Q: What does r2SCAN give for Fe2Cu4InGa [P4/mmm, #123]?
A: The calculated bandgap energy is 0.0 eV.

Task: estimate the rev-vdW-DF2 result for SrGaSiH [P3m1, #156] ((10-10) biaxial strain, ε = -2.4%).
Answer: strain energy Es 8.085 meV per atom and half-trace of the in-plane stress tensor (compression negative) -2.970 GPa

Task: estimate the LDA result for carbon tetrabromide (CBr4) [I-42m, #121] (2 GPa).
Answer: electron effective mass 0.78 mₑ

Task: estimate the SevenNet-0 (machine-learned potential) result for Al5As3Se3 [Pmm2].
Answer: E_f -0.7 eV atom⁻¹

Task: estimate the MS-B86bl result for HfReSe3Te [Pm, #6] (remark: doubtful: it includes the strain energy of another functional's geometry).
Answer: E_f -0.5 eV atom⁻¹

Q: What does vdW-DF give for BaSr3O8 [Fmmm, #69] (-2% axial strain in the [001] direction)?
A: The strain energy Es is 4.351 meV per atom and the uniaxial stress σ (positive in tension) is -3.652 GPa.

Task: estimate the PBEsol result for β-lithium orthotantalate [C2/c, #15].
Answer: electron effective mass 1.49 mₑ

Task: estimate the PBEsol result for Ti3Se [Cmcm, #63].
Answer: B0 139 GPa

Q: What does r2SCAN give for U2NiZnSn2 [P-6m2, #187] (remark: doubtful)?
A: The E_f is -0.2 eV atom⁻¹.

Q: What does PBEsol give for WV2CN2 [I4/mmm, #139]?
A: The theoretical density is 9.857 g cm⁻³, the average nearest-neighbour interatomic distance is 2.054 Å, the a-axis lattice constant is 2.966 Å, the cell length c is 12.48 Å and the mean distance d_avg of the 6 nearest atoms from the W site is 2.104 Å.

Task: estimate the PET-OMat-S (machine-learned potential) result for Mn2Mo3Pt2Ni3 [P4/mmm, #123] (remark: without LO-TO splitting).
Answer: highest Γ-point phonon frequency 242 1/cm

Q: What does PBEsol+DMFT give for hexagonal iron germanide (-1.5% axial strain in the [0001] direction)?
A: The calculated bandgap energy is 0.0 eV.
In the lab, unstrained FeGe (hexagonal kagome (CoSn type), P6/mmm) shows a band gap of 0 eV (metallic, no gap).

Task: estimate the LDA result for WCo8 [I4/mmm, #139] (remark: doubtful: it includes the strain energy of another functional's geometry).
Answer: E_f 0.0 eV atom⁻¹

Q: What does LDA give for 6H-silicon carbide [P63mc, #186]?
A: The harmonic average of the effective mass of holes over crystal directions is 0.638 mₑ and the optical transition energy (median) is 7.315 eV.
As measured, SiC (P63mc) has a hole mass of 1 m_e (6H, p-type, Hall measurements).

Q: What does HSE06 give for Fe2As2O7 [P21/c, #14] (remark: doubtful: it includes the strain energy of another functional's geometry)?
A: The E_f is -1.4 eV atom⁻¹.

Q: What does rev-vdW-DF2 give for PdPbS2Te [C2/m]?
A: The average volume per atom is 28 Å³ per atom.

Task: estimate the PBEsol result for ZnHgSSe [P3m1, #156].
Answer: average volume per atom 24 Å³ per atom

Q: What does PBEsol give for B19 VPt (+2.4% axial strain in the [100] direction)?
A: The average volume per atom is 14 Å³ per atom.
When unstrained VPt (P4/mmm) is measured, the volume is 14.08 Å³/atom (diffraction).

Task: estimate the r2SCAN result for Cs4KCuO2Se [P4/mmm].
Answer: elastic stiffness constant C33 50.36 GPa, elastic stiffness constant C44 5.19 GPa, VRH Poisson's ratio 0.335, longitudinal wave velocity of the polycrystalline aggregate 2.873 km/s, transverse elastic wave velocity in the polycrystal 1.432 km/s and Debye temperature ΘD from the average sound velocity 146.7 K

Q: What does rev-vdW-DF2 give for Ga2B2N3P [R3m, #160]?
A: The average volume per atom is 10 Å³ per atom.

Q: What does MACE-MPA-0 (machine-learned potential) give for ZrPdGe2 [P4/nmm]?
A: The frequency of the lowest Γ-point optical mode (negative values denote imaginary frequencies) is 84.71 1/cm.

Q: What does r²SCAN+rVV10 give for Rh4Zn3Sn [I4/mmm]?
A: The average volume per atom is 14 Å³ per atom.

Q: What does GLLB-SC give for Cs3TaSe4 [I-42m, #121] (1.5 GPa)?
A: The electron effective mass is 1.17 mₑ.

Task: estimate the r²SCAN+D3(BJ) result for C10H4F2O2Te [Pnma, #62].
Answer: E_f -0.3 eV atom⁻¹